Calculated properties

With PW91, we obtain for triclinic La₂FeSiO₆ (P-1) (remark: not the ground state) a net spin moment of 0.40 Bohr magnetons per atom.

With vdW-DF, we obtain for layered Li₂MnO₃ (biaxial ε∥ = +1.5%, (001) plane) a hole effective mass mh* harmonically averaged over directions of 3.001 m0 and a highest spin moment of any atom of 2.614 Bohr magnetons. In experiments on unstrained Li2MnO3 (monoclinic layered honeycomb, C2/m), the ordered moment is 2.29 μB (single crystal, for Mn, 10 K, single-crystal neutron diffraction).

With vdW-DF-C09, we obtain for hexagonal SnSeTe (P6₃mc) (at p = 0.5 GPa) a volume per atom of 28.0 Å^3/atom.

With revPBE+D3(BJ), we obtain for rhombohedral MgSnN₂ (R3m) a volume per atom of 14.3 Å^3/atom.

Calculations on ScN (P-6m2) with r2SCAN (remark: doubtful: it includes the strain energy of another functional's geometry) yield a relative energy (rocksalt phase = 0) of 548.2 meV atom⁻¹.

Calculations on Cu2AlGaO4 (P-3m1) (-3% biaxial strain in the (0001) plane) with PBE yield a CBM effective mass of 0.53 m0.

Calculations on CuAu-I ordered In₀.₅Ga₀.₅As (P-4m2) (at p = 1.5 GPa) with LDA (remark: without LO-TO splitting) yield a highest phonon wavenumber at q = 0 (without LO–TO splitting) of 253 cm-1.

With r2SCAN, we obtain for L1₁-ordered PtCu (biaxial ε∥ = -1%, (0001) plane) an avg. Fermi velocity vF of 8.393 10⁵ m/s, a strain energy per atom of 3.806 meV atom⁻¹ and an average of the two in-plane principal stresses (tension taken as positive) of -4.252 GPa.

Calculations on monoclinic PbGeSiN₄ (Pm) with PBE yield a ⟨d⟩ from the Pb site to its 4 NNs of 2.141 Å.

Calculations on rhombohedral BiIn₂SbTe₆ (R3m) (biaxial ε∥ = +1%, (001) plane) with PBE+D4 (remark: doubtful: the gap is so narrow that the bands may be crossed or inverted) yield a calculated smallest direct gap of 0.119 eV.

Calculations on hexagonal MoP (+1.12% [1-100]/[11-20] shear strain) with CHGNet 0.3.0 (machine-learned potential) yield a strain energy per atom of 0.181 meV atom⁻¹ and a τ_shear of 0.331 GPa.

With r2SCAN, we obtain for rhombohedral ordered AlP₀.₅As₀.₅ (R3m) (remark: doubtful: it includes the strain energy of another functional's geometry) a heat of formation of -0.69 eV atom⁻¹.

With PBEsol, we obtain for orthorhombic ZrNi (Pnma) a density ρ of 7.701 g/cc, an average nearest-neighbor distance of 2.592 Å, an a of 6.259 Å, a lattice parameter b of 4.100 Å, a lattice constant c of 5.039 Å and a ⟨d⟩ from the Zr site to its 7 NNs of 2.686 Å.

Calculations on trigonal K₃ClI₂ (P-3m1) (biaxial ε∥ = +2.4%, (11-20) plane) with r2SCAN (remark: without LO-TO splitting) yield a highest phonon wavenumber at q = 0 (without LO–TO splitting) of 150 cm-1.

With PET-MAD-S 1.6 (machine-learned potential), we obtain for CsCl-type RuSi (Pm-3m) (biaxial ε∥ = +1.5%, (110) plane) a softest optical mode frequency at q = 0 (negative if unstable) of 199.1 cm-1.

Calculations on cubic CsRbSnCl₆ (F-43m) with PET-OMat-S (machine-learned potential) yield a softest optical mode frequency at q = 0 (negative if unstable) of 23.76 cm-1.